| formula | space group | theory | remark | result | lab value |
|---|---|---|---|---|---|
| film of Pt₂Si(112) on Nb₂GaC(0001) | - | r2SCAN+rVV10 | - | work of separation 4.55 J/m^2; shortest nearest-neighbor distance across the interface 2.53 angstrom; junction contact potential 0.540 eV | - |
| film of SnSe(100) [Pnma] on rhombohedral Al₂O₃(0001) | - | r2SCAN+rVV10 | - | work of separation 0.745 J/m^2; shortest nearest-neighbor distance across the interface 2.44 angstrom; interface dipole 0.727 eV | - |
| Tl₂PtCl₆(110) covered by Si(100), coincidence cell 3 | - | r2SCAN+rVV10 with HSE06 band edges | - | valence-band edge of Si above that of Tl₂PtCl₆ 2.04 eV; conduction-band edge of Si above that of Tl₂PtCl₆ 0.592 eV | - |
| cubic titanium carbide | - | r2SCAN | - | cell volume per atom 10.1 Å³/atom | volume 10.13 Å³/atom (diffraction) |
| Pm-3m SrTiO3(100) on P4/nmm Bi2OS2(001) | - | r2SCAN+rVV10 with HSE06 band edges | - | valence-band edge of SrTiO₃ above that of Bi₂OS₂ -1.82 eV; conduction-band edge of SrTiO₃ above that of Bi₂OS₂ 0.575 eV | - |
| film of NbC(100) on AlNbO₄(110) | - | r2SCAN+rVV10 | this method failed a lab check: work of separation | work of separation 0.913 J/m^2 | - |
| film of As₂Se₃(010) on BaSnO₃(110), coincidence cell 2 | - | r2SCAN+rVV10 | - | work of separation 0.673 J/m^2; shortest nearest-neighbor distance across the interface 1.84 angstrom; interface dipole 0.120 eV | - |
| BaCdFSb | P4/nmm | r2SCAN+rVV10 | - | magnetic moment per atom 0.00 Bohr magnetons per atom | - |
| film of Rh(111) on trigonal La₂O₃(0001) | - | r2SCAN+rVV10 | this method failed a lab check: work of separation | work of separation 1.34 J/m^2 | - |
| film of BaAg₅(101̄0) on Cu(111), coincidence cell 2 | - | r2SCAN+rVV10 | - | work of separation 2.13 J/m^2; shortest nearest-neighbor distance across the interface 2.47 angstrom; junction contact potential -0.730 eV | - |
| film of In(101) on Ta₂Si(112) | - | r2SCAN+rVV10 | - | work of separation 2.66 J/m^2; shortest nearest-neighbor distance across the interface 2.76 angstrom; junction contact potential 0.154 eV | - |
| interface between Os(0001) and Ca-terminated CaTiO₃(010) (orthorhombic perovskite structure) | - | r2SCAN+rVV10 | - | interlayer distance at the interface 2.50 angstrom | - |
| P6/mmm TaB2(0001) on Pnma BaSi2O5(100) | - | r2SCAN+rVV10 | this method failed a lab check: work of separation | work of separation 0.345 J/m^2 | - |
| film of PrMg₂(100) on Cu₂ZnSiTe₄(001) | - | r2SCAN+rVV10 | - | shortest nearest-neighbor distance across the interface 2.70 angstrom; interface dipole -1.37 eV | - |
| GaP(110) covered by RbLuS₂(0001), coincidence cell 3 | - | r2SCAN+rVV10 with HSE06 band edges | - | valence-band edge of RbLuS₂ above that of GaP 1.16 eV; conduction-band edge of RbLuS₂ above that of GaP 2.18 eV | - |
| film of RuSi(100) on BAs(100), coincidence cell 2 | - | r2SCAN+rVV10 | - | work of separation 2.54 J/m^2; shortest nearest-neighbor distance across the interface 2.19 angstrom | - |
| AlCo/amorphous SiO₂ | - | r2SCAN with HSE06 band edges | a learned potential made the glass; doubtful | p-SBH 5.14 eV | - |
| film of Pd(111) on BaPd(010) | - | r2SCAN+rVV10 | - | work of separation 2.13 J/m^2; shortest nearest-neighbor distance across the interface 2.64 angstrom; junction contact potential 3.13 eV | - |
| PbSn/amorphous HfO₂ | - | r2SCAN with HSE06 band edges | a learned potential made the glass; doubtful | p-SBH 3.75 eV | - |
| film of Al(110) on ScAlN₂(110) [wurtzite (10-10)] | - | r2SCAN+rVV10 | this method failed a lab check: work of separation | work of separation 2.06 J/m^2 | - |
| CaBr₂(110) covered by GdNbO₄(110) | - | r2SCAN+rVV10 with HSE06 band edges | 4f levels left out | valence-band edge of GdNbO₄ above that of CaBr₂ 0.0178 eV; conduction-band edge of GdNbO₄ above that of CaBr₂ -0.680 eV | - |
| film of LaBi(100) on YH₂(111) | - | r2SCAN+rVV10 | - | work of separation 1.04 J/m^2; shortest nearest-neighbor distance across the interface 2.47 angstrom; junction contact potential 0.858 eV | - |
| In₂AsP(110)/WSi₂ interface | - | r2SCAN with HSE06 band edges | this method failed a lab check: a barrier's change between two contacts on one III–V crystal; this method failed a lab check: a barrier's change between two nitrides or other such compounds on Si or Ge | n-SBH -0.286 eV; p-SBH 1.04 eV | - |
| I-42m Cu2WS4(001) on F-43m ZnSe(100) | - | r2SCAN+rVV10 | - | work of separation 0.413 J/m^2; shortest nearest-neighbor distance across the interface 2.83 angstrom; interface dipole -0.940 eV | - |